formula, symmetry, system, theory, remark, result, experiment
Fe4Co3Ni, Cmmm, uniaxial strain ε = +0.75% along [010], DFT-PBEsol, -, D(E) averaged from about 0.2 eV below to about 0.2 eV above E_F 1.008 states/eV per atom; electron spin polarization in an energy window around E_F -69.88 %; largest local spin magnetic moment μ_spin 2.815 Bohr magnetons, -
ScFeRh, Imma, -, PET-OMat-S (machine-learned potential), without LO-TO splitting, highest optical phonon frequency at Γ 314 cm-1, -
GeSi13, R3m, -, PBE+D2, doubtful: it includes the strain energy of another functional's geometry, formation energy per atom 0.01 eV per atom, -
ZrCuSi2, P4/nmm, -, revTPSS, -, D(E) averaged from about 0.2 eV below to about 0.2 eV above E_F 0.388 states/eV per atom, -
Cu3Bi2, P-3m1, -, PW91, -, D(E) averaged from about 0.2 eV below to about 0.2 eV above E_F 0.410 states/eV per atom, -
YInN2, R-3m, -, DFT-PBEsol, -, lattice constant a 3.407 Å; unit-cell parameter c 15.96 Å; density 7.193 g cm⁻³; average nearest-neighbor distance 2.373 Å, -
MgZrS3, P1, -, MACE-MPA-0 (machine-learned potential), -, polycrystalline shear modulus in the Voigt-Reuss-Hill approximation 20.34 GPa; E_VRH 45.12 GPa; Hill-averaged Poisson ratio 0.109; longitudinal wave speed c_L in a polycrystal 3.849 km s⁻¹; transverse acoustic velocity v_T in polycrystalline form 2.549 km s⁻¹; Debye temperature (elastic) 294.3 K, -
NaHg3, Pm-3m, -, DFT-PBEsol, -, formation energy per atom -0.21 eV per atom, -
CaTi4O8, R-3m, -, DFT-PBE, -, computed E_g 0.00 eV, -
RbYOTe, Pmm2, -, DFT-PBEsol, without LO-TO splitting, highest optical phonon frequency at Γ 393 cm-1, -
Cu2ScGaO4, P-3m1, -, B3PW91, -, computed E_g 2.46 eV, -
Sb2RuFeO6, Pmm2, -, DFT-PBEsol, doubtful, magnetization M 0.33 μ_B/atom, -
orthorhombic MgSiN2, Pna21, on the lattice of MnSiN2, DFT-PBE, -, computed direct band gap 4.713 eV, "MgSiN2 (Pna21): smallest direct gap = 6.35 eV (film, optical transmittance)"
ZnAl2SnO6, P-3m1, -, PBE+D3, doubtful: it includes the strain energy of another functional's geometry, formation energy per atom -2.13 eV per atom, -
CuC2N2Te2, C2/m, -, PBE+D3(BJ), -, formation energy per atom 0.48 eV per atom, -
CdI2-type HfS2, -, -, PET-OMAD-S+D3(BJ) (machine-learned potential), -, bulk modulus 50 GPa, bulk modulus = 31.9 GPa
hexagonal diamond Sn, P6_3/mmc, -, rev-vdW-DF2, -, minimum optical phonon frequency ω_min at the Γ point (imaginary modes negative) 24.53 cm-1, -
MnI2, -, nanosheet, DFT-PBEsol, not the ground state, largest local spin magnetic moment μ_spin 4.338 Bohr magnetons, -
CuIn2Te4, I-4, -, MACE-MPA-0 (machine-learned potential), -, minimum optical phonon frequency ω_min at the Γ point (imaginary modes negative) 46.18 cm-1, -
wurtzite GaAs, -, "+1.5% [0001] uniaxial strain, lateral dimensions fixed", PW91, -, minimum optical phonon frequency ω_min at the Γ point (imaginary modes negative) 57.34 cm-1, -
Mg2Zn2S3Se, P3m1, +1.6% biaxial strain in the (0001) plane, hybrid DFT (HSE06), -, computed E_g 3.07 eV, -
ordered Ta0.5Nb0.5C, P-6m2, -, vdW-DF-C09, -, formation energy per atom -0.48 eV per atom, -
PtNiGeSi, P2_1, uniaxial strain ε = -0.75% along [100], SCAN, -, D(E) averaged from about 0.2 eV below to about 0.2 eV above E_F 0.409 states/eV per atom, -
Cs2InBiF6, Fm-3m, -, DFT (LDA), -, V/N 21.0 Å³ per atom, -